Computed values

According to PET-MAD-S 1.6 (machine-learned potential), Mg9Te8S [R3m] (two widely spaced dopants) has a pair binding energy (negative = bound) of -0.100 eV.
According to PBEsol, Cs2InAlBr4Cl2 [I4/mmm] has an a-axis lattice constant of 7.904 angstrom, a unit-cell parameter c of 10.56 angstrom, a D_calc of 4.016 g cm⁻³, a mean distance to the closest neighbouring atom of 2.771 angstrom and a separation of the closest pair of atoms of 2.300 angstrom.
At the r²SCAN level, MnGa4 [Im-3m] shows an average DOS within approximately ±0.4 eV of the Fermi level of 0.239 states/eV per atom and a largest local magnetic moment (spin contribution) of 1.809 μ_B. In the lab, it shows an ordered moment of 0.8 μB (cubic PtHg4 type, for Mn, 1.5 K, neutron powder diffraction).
At the PBE0@PBE level, the wurtzite aluminum arsenide(11-20) surface [P63mc] (t_film = 16.2 Å) shows an ionization potential (IP) of 6.08 eV. Experimentally, AlAs (F-43m) has an ionisation energy of 6 eV.
According to PBEsol, K2SBr3I3 [R3m] has an atomic volume of 33.5 A^3/atom.
At the r²SCAN level, Mg2HgZnO4 [P4/mmm] shows an a-axis lattice constant of 4.480 angstrom and a unit-cell parameter c of 4.466 angstrom.
At the HSE06@PBE level, SiSn [P63/mmc] shows a calculated band gap of 0.79 eV.
According to rev-vdW-DF2, NbWSe2Te2 [P-6m2] has a bulk elastic modulus of 44 GPa.
According to WC, the scheelite-type yttrium arsenate(001) surface (t_film = 11.1 Å) has an ionization potential (IP) of 7.35 eV.
At the SevenNet-0 (machine-learned potential) level, Ge2BiSbTeSe4 [Cm] (remark: doubtful: the cell and its end members may not have kept one structure) shows a mixing enthalpy with respect to Cm Ge2BiSbTe5 and Cm Ge2BiSbSe5 of -9.471 meV atom⁻¹.
At the PBE level, the HfSnO4(101) surface [I41/amd] (t_film = 9.7 Å) shows an E_surf of 0.90 J/m².
According to PBE+D3(BJ), a 2D sheet of MoSeTe [Pm] (2-layer slab) has a cleavage energy E_cl of 0.50 J/m².
According to PET-MAD-S 1.6 (machine-learned potential), GeSi4C [Cm] has a lowest optical-branch frequency at the BZ center (negative for an imaginary mode) of 137.9 cm^-1.
According to r²SCAN, a neutral vacancy on the nitrogen sublattice (VN) (next to 4 Mo and 2 W) in WMoN2 [Pmc21] (simulation box of 32 atoms) has an avg. 1NN radial relaxation around the defect (+ outward, − inward) of -0.005 angstrom and a largest displacement of a host atom of 0.069 angstrom.
At the revPBE level, a 2D sheet of Hf3Se5S shows an ionization potential (IP) of 5.50 eV.
At the PBE level, PdNiBi2 [P-3m1] (remark: doubtful: it includes the strain energy of another functional's geometry) shows an enthalpy of formation of -0.03 eV atom⁻¹.
According to PBE+D3(BJ), a bromine dopant on a selenium site (BrSe) (site 1 of 2) in gamma-gallium selenide [R3m] (+2% (0001) epitaxial strain, dopant fraction 1/14) has a calculated maximum bandgap in the neighbourhood of the Fermi energy of 0.393 eV and a calculated energy separation between the highest filled and lowest empty states of 0.000 eV. As measured, undoped GaSe (R3m) has a band gap of 2.0 eV.
At the rigid-ion Morse (force field) level, Al2O3 [P3121] shows an atomic volume of 9.5 A^3/atom. In the lab, Al2O3 (R-3c) shows a volume of 8.47 Å³/atom (diffraction).
According to HSE06@PBE, a 2D sheet of BiSbS3 [P21/m] (1 layer thick) has a calculated band gap of 1.35 eV.
According to revTPSS, the SnSi5(11-20) surface [P3m1] (film thickness: 8.0 Å, termination: H) has a CBM depth below vacuum of 3.59 eV.
At the PBE0@PBE level, the (100) surface of GeSiO4 [P-421m] (4.3 Å film) shows a CBM depth below vacuum of 4.62 eV.
According to LDA, YCl (yttrium monochloride) [R-3m] has an atomic volume of 25.4 A^3/atom.
According to LDA, TiNbSi2 [Cmmm] has an average DOS within approximately ±0.2 eV of the Fermi level of 0.551 states/eV per atom and an average electron speed at the Fermi level of 4.172 10⁵ m/s.
According to PBE, a neutral interstitial hydrogen atom (H_{i}) in In6Al [C2/m] (simulation box of 35 atoms) has a largest displacement of a host atom of 0.308 angstrom.
At the r²SCAN level, the Ta5VC6(100) surface [C2/m] (t_film = 6.6 Å) shows a WF of 3.32 eV.
At the LAK level, a neutral vacancy on the gallium sublattice (VGa) in A15 Mo3Ga (simulation box of 32 atoms) shows an average DOS within approximately ±0.4 eV of the Fermi level of 0.429 states/eV per atom.
At the Stillinger-Weber (force field) level, Cd4Hg2SeS5 [P3m1] shows an elastic stiffness constant C44 of 30.10 GPa, a highest Γ-point phonon frequency of the simulation cell of 371.4 cm^-1, a mixing enthalpy with respect to P3m1 Cd2HgS3 and P3m1 Cd2HgSe3 of 1.927 meV atom⁻¹, a Voigt-Reuss-Hill Poisson ratio ν_VRH of 0.273, a longitudinal acoustic velocity (polycrystalline average) of 4.232 km s⁻¹ and a shear sound speed (polycrystalline) of 2.366 km s⁻¹.
At the PBE level, a neutral vacancy on the yttrium sublattice (VY) in MgY2Ge2 [P4/mbm] (30 atoms per supercell, pure elements as reference) (remark: doubtful: it includes the strain energy of another functional's geometry) shows a defect formation energy of 3.44 eV.
According to PBE+D3(BJ), a neutral interstitial lithium atom (Li_{i}) in 3C-silicon carbide [F-43m] (simulation box of 54 atoms) (remark: doubtful) has a M_tot per cell of 0.104 μ_B and a largest local magnetic moment (spin contribution) of 0.004 μ_B.
According to PBEsol, CdMgTe2 [P3m1] (under +1.6% of biaxial strain in the (0001) plane) has an a-axis lattice constant of 4.649 angstrom and a unit-cell parameter c of 7.361 angstrom.
According to HSE03, the rock-salt calcium sulfide(110) surface (t_film = 10.0 Å) has a calculated band gap of 2.77 eV. When bulk CaS (NaCl type, Fm-3m) is measured, the band gap is 4.43 eV (single crystal, 2 K, indirect, X conduction band to Γ valence band).
According to LDA, CsTlSnCl6 [F-43m] (remark: doubtful: it includes the strain energy of another functional's geometry) has a mixing enthalpy with respect to Fm-3m Tl2SnCl6 and Fm-3m Cs2SnCl6 of 6.293 meV atom⁻¹.